formula  symmetry  case  method  remark  result  measured
chromium titanium aluminium carbide  P6₃/mmc  uniaxial strain ∥ [0001]: +1%  MACE-MPA-0 (machine-learned potential)  -  elastic strain energy 0.787 meV atom⁻¹; uniaxial stress σ (positive in tension) 2.375 GPa  -
ordered SnTaTe₀.₂₅Se₀.₇₅  I4mm  (001) plane strained biaxially by +2%  r2SCAN+D3(BJ)  doubtful  elastic strain energy 9.653 meV atom⁻¹  -
Mn2Hf3Si4  C2/m  +0.75% biaxial strain in the (001) plane  OFR2  -  density of states within about 0.2 eV of the Fermi energy 0.525 states/eV per atom  -
Na2UO4  Pbam  -  r2SCAN+D4  -  mean electronic dielectric constant ε∞ 3.577; directionally averaged long-wavelength refractive index 1.891  -
BaPb2Te3  P-3m1  +1% biaxial strain in the (0001) plane  GGA-PBEsol  -  volume per atom 36.4 Å^3/atom  -
uranous-uranic oxide  Cmmm  (010) plane strained biaxially by +0.75%  PBEsol+U  doubtful  density of states within about 0.4 eV of the Fermi energy 0.327 states/eV per atom; electron spin polarization in an energy window around EF 97.70 %  -
VSn₂Se₆ (vanadium tin selenide)  C2/m  uniaxial strain ∥ [010]: +3%  HSE06+D3(BJ)  -  maximum local spin moment 1.462 Bohr magnetons  -
C₁₀H₂₄Cu₂N₄O₈  P1̄  -  HISS  not the ground state  computed energy band gap 4.36 eV  -
ordered Cd₀.₅Zn₀.₅Se₀.₈₇₅Te₀.₁₂₅  Pmm2  -  GGA-PBEsol  -  reciprocal of the direction-averaged inverse hole effective mass 0.172 m₀  -
Na2Fe2OSe2  I4/mmm  spins up-down-up-down  GAM  -  net spin moment 0.00 μB/atom  -
BaYMn₄P₄ (barium yttrium manganese phosphide)  P4/mmm  -  SevenNet-l3i5 (machine-learned potential)  -  B0 96 GPa  -
intermetallic AgPd₂Sn₄  R3̄m  -  LDA  -  computed energy band gap 0.00 eV  -
Ca₃Cu₂O₅ (calcium copper oxide)  Immm  -  r²SCAN  -  a-axis lattice constant 3.221 angstrom; b 3.809 angstrom; unit-cell edge length c 19.85 angstrom; ρ 4.463 g/cm^3; mean nearest-neighbour distance 2.057 angstrom; shortest bond length from O to its first coordination sphere 1.905 angstrom  -
intermetallic AuAg₂SnBi  P3m1  -  r2SCAN+rVV10  -  volume per atom 23.9 Å^3/atom  -
ordered Sn₀.₅Si₁.₅GeC  Cm  under 1.5 GPa  WC  -  density of states within about 0.2 eV of the Fermi energy 0.243 states/eV per atom  -
Zn₆TeS₅  P31m  -  MN15-L  -  me* 0.21 m₀  -
AlF₂Br  C2/m  -  rev-vdW-DF2  -  computed energy band gap 4.03 eV  -
EuAgTeF  P4/nmm  uniaxial strain ∥ [110]: +3%, transverse dimensions constant  GGA-PBEsol  -  maximum local spin moment 6.648 Bohr magnetons; elastic strain energy 4.446 meV atom⁻¹; uniaxial stress σ (positive in tension) 2.434 GPa  -
In2Ga4AlAs7  R3m  -  HSE06  -  computed smallest valence-to-conduction band gap at the same k-point 0.858 eV  -
intermetallic Sr₂PdAl  R3m  -  HSE06  -  Debye temperature from elastic constants 123.1 K  -
pentatungsten trisilicide  I4/mcm  under 12 GPa  r²SCAN  -  change in cell volume -3.784 %  -
germanium(II) sulfide  Imma  under 6 GPa  PBEsol+D3(BJ)+SOC  -  computed energy band gap 0.00 eV  GeS (Pnma) at ambient pressure: band gap = 1.6 eV
HfZr₂Si₂ (hafnium zirconium silicide)  P3m1  -  MS1  doubtful: it includes the strain energy of another functional's geometry  E_form -0.16 eV per atom  -
AuAl3In2Se8  P-4  -  HLE16  -  me* 0.30 m₀  -
NbMoCo10  R-3  -  PBEsol+DMFT  -  maximum dynamically screened moment of a d shell in the paramagnetic state 0.436 Bohr magnetons; max. instantaneous d moment 1.765 Bohr magnetons; mass enhancement factor 1.673  -
In₂AlN₃ (indium aluminum nitride)  P3m1  uniaxial strain ∥ [0001]: +1.5%, transverse dimensions constant  LDA  -  reciprocal of the direction-averaged inverse hole effective mass 0.218 m₀  -
C₄H₅F₃O₃  P1̄  under 1.5 GPa  rVV10  -  volume per atom 8.8 Å^3/atom  C4H5F3O3 (P-1) at ambient pressure: volume = 9.98 Å³/atom (100 K, diffraction)
Fe2Au6Cu  C2/m  -  LDA  -  net spin moment 0.71 μB/atom  -
ordered Ta₀.₅Nb₀.₅Mo₆  R3̄  (0001) plane strained biaxially by +1.5%  GGA-PBEsol  -  volume per atom 15.8 Å^3/atom  -
Ru₂BiO₆ (ruthenium bismuth oxide)  P3̄1m  (0001) plane strained biaxially by +2%  LAK  -  reflectance at 589 nm 17.51 %; refractive index at 589 nm 2.145; Im(ñ) at 589 nm 0.715; refractive index at 193 nm 2.169; Im(ñ) at 193 nm 1.817  -
intermetallic MnNi₃Al₂  P3̄m1  -  r²SCAN  -  volume per atom 11.9 Å^3/atom  -
ordered In₀.₇₅Ga₀.₂₅As₀.₇₅Sb₀.₂₅  P4/mmm  -  PET-OMAD-S (machine-learned potential)  -  volume per atom 23.1 Å^3/atom  -